Simulation summary

Calculations on Pt substituting for Ni (8-fold site) in Ti3Ni4 (space group R-3) (6.25% Pt) with r²SCAN yield an average DOS within approximately ±0.4 eV of the Fermi level of 0.806 states/eV per atom.
With PBE, we obtain for the (11-20) surface of Ru2Ni (space group P-3m1) (3.9 Å film) (remark: doubtful: it includes the strain energy of another functional's geometry) a specific surface energy of 2.50 J/m^2.
Calculations on a (110)-oriented surface of tetragonal CoAl₃ (space group P4/mmm, No. 123) (9.7 Å thick film) with PBEsol (remark: doubtful) yield an average DOS within approximately ±0.2 eV of the Fermi level of 0.625 states/eV per atom.
With PBEsol, we obtain for a (112̄0)-oriented surface of hexagonal MnTe (space group P6₃/mmc, No. 194) (6.2 Å thick film) (remark: not the ground state) a WF of 4.43 eV. Measurements on MnTe (P63mc) find a work function of 4.2 eV (film, UPS).
Calculations on monoclinic Rb₁₂IClBr₁₀ (space group C2/m, No. 12) with PBEsol+D3 (remark: doubtful) yield a hole effective mass m_h* harmonically averaged over directions of 1.258 mₑ.
With PBE, we obtain for the (010) surface of LaTaO4 (space group Cmc21) (7.3 Å film) an E_vac − E_CBM of 3.04 eV.
Calculations on the (11-20) surface of MgZnSe2 (space group R3m) (8.2 Å film) with PBEsol+D3(BJ) yield an ionization potential of 5.98 eV.
With MACE-MPA-0 (machine-learned potential), we obtain for a neutral Co vacancy in monoclinic CoPdTe₄ (space group P2/m, No. 10) (24-atom supercell, elemental reference states) a defect formation enthalpy ΔH_f of 1.05 eV.
With MACE-MPA-0 (machine-learned potential), we obtain for rhombohedral Hf₈BN₃O₄ (space group R3̄m, No. 166) a single-crystal elastic constant C44 of 90.92 GPa, a largest normal-mode wavenumber at the simulation cell's Brillouin-zone center of 627.7 1/cm, a Poisson's ratio from the Hill-averaged bulk and shear moduli of 0.317, a polycrystalline longitudinal elastic wave velocity v_l of 5.003 km/s, a shear sound speed (polycrystalline) of 2.590 km/s and an elastic Debye temperature θ_D of 376.6 K.
With PBEsol, we obtain for a (112̄0)-oriented slab of HfAl (roughly 8 angstroms thick) a WF of 3.28 eV.
With r²SCAN, we obtain for a (110)-oriented slab of NaLaO₂ (approximately 8 Å thick, with Dy on the outermost La sites) an E_vac − E_CBM of 1.75 eV.
Calculations on monoclinic Bi₄Sb₄Se₆TeS₅ (space group Pm, No. 6) with PBE+D3(BJ) (remark: doubtful) yield a hole effective mass m_h* harmonically averaged over directions of 0.383 mₑ.
With PBE, we obtain for triclinic In₅GaAs₄N₂ (space group P1, No. 1) an In₅GaAs₆–In₅GaN₆ mixing energy (Cm endmembers as reference) of 84.51 meV/atom.
Calculations on a (112̄0)-oriented surface of rhombohedral Cd₃Hg₂S₄Se (space group R3m, No. 160) (6.4 Å thick film) with r²SCAN (remark: doubtful: it includes the strain energy of another functional's geometry) yield a specific surface energy of 0.38 J/m^2.
Calculations on a (110)-oriented surface of beta-LiPb (space group Pm3̄m, No. 221) (12.4 Å thick film) with r²SCAN (remark: doubtful: it includes the strain energy of another functional's geometry) yield a specific surface energy of 0.44 J/m^2.
Calculations on Pd2Au3Sb2Si3 (space group P2/m) with PET-OMat-S (machine-learned potential) yield a largest normal-mode wavenumber at the simulation cell's Brillouin-zone center of 318.6 1/cm.